Computed values

## Mn3SSe2 (space group C2/m, monoclinic), (010) biaxial strain, ε = +3%
DFT-PBEsol results
maximum atom-resolved spin moment: 4.119 μB
E(ε) − E(0): 12.94 meV atom⁻¹
average of the two in-plane principal stresses (tension taken as positive): 3.904 GPa

## MnFe2Ni (space group P4/mmm), +2% uniaxial strain along [001]
CHGNet 0.3.0 (machine-learned potential) results
E(ε) − E(0): 0.995 meV atom⁻¹
longitudinal stress in uniaxial tension (+) or compression (−): 1.342 GPa

## rutile IrO2
DFT (LDA) results
D(E) averaged from about 0.2 eV below to about 0.2 eV above EF: 0.476 states/eV per atom

## GeF2 (space group P2_12_12_1, orthorhombic), +3% [001] uniaxial strain
rev-vdW-DF2 results
distance from fluorine to the furthest atom in its first coordination sphere: 1.921 Å
average transverse strain: -0.591 %

## LiLaHfTiO6 (space group F-43m)
DFT-PBE results
volume per atom: 12.8 A^3/atom

## NbAl12 (space group Im-3, cubic)
PET-OMat-S (machine-learned potential) results
Hill shear modulus: 35.79 GPa
E_VRH: 93.44 GPa
elastic modulus C11: 131.4 GPa
elastic modulus C12: 54.33 GPa
elastic modulus C44: 34.07 GPa

## Zr3TiPt4Si4 (space group Pm, monoclinic)
DFT (r2SCAN) results
volume per atom: 16.0 A^3/atom

## Sc2Ni2SnS (space group R3m, rhombohedral), (0001) biaxial strain, ε = -2%
DFT-PBEsol results
calculated band gap: 0.00 eV

## RbCdGeAs2 (space group P-1), -3.6% uniaxial strain along [100]
PET-MAD-S 1.6 (machine-learned potential) results
volume per atom: 27.4 A^3/atom
lab value: unstrained RbCdGeAs2 (P-1): volume 27.30 Å³/atom (173 K, diffraction)

## In3GaAs2Sb2 (space group R3m, rhombohedral)
PBE+D3(BJ) results
remark: doubtful: it includes the strain energy of another functional's geometry
E_f: -0.10 eV per atom

## PtNi3Ge2Si2 (space group Pm, monoclinic)
RPBE results
D(E) averaged from about 0.2 eV below to about 0.2 eV above EF: 0.306 states/eV per atom

## NbW3Si8 (space group C2/m, monoclinic)
MACE-MPA-0 (machine-learned potential) results
K0: 274 GPa

## TaW5N6 (space group Cm, monoclinic)
PET-OMat-S (machine-learned potential) results
Hill shear modulus: 147.6 GPa
E_VRH: 389.2 GPa

## Ba2Sn (space group Pnma), +3% uniaxial strain along [001]
MACE-MPA-0 (machine-learned potential) results
E(ε) − E(0): 2.765 meV atom⁻¹
longitudinal stress in uniaxial tension (+) or compression (−): 0.669 GPa

## ThC (space group Fm-3m, cubic), keeping the ThN lattice
DFT (r2SCAN) results
D(E) averaged from about 0.2 eV below to about 0.2 eV above EF: 0.514 states/eV per atom
average vF: 5.685 10⁵ m/s
Hill shear modulus: 85.84 GPa
E_VRH: 223.8 GPa
elastic modulus C11: 323.4 GPa
elastic modulus C12: 123.5 GPa

## KLaSiS4 (space group P2_1/m, monoclinic), (001) biaxial strain, ε = +1.2%
HSE06@PBE results
calculated band gap: 3.86 eV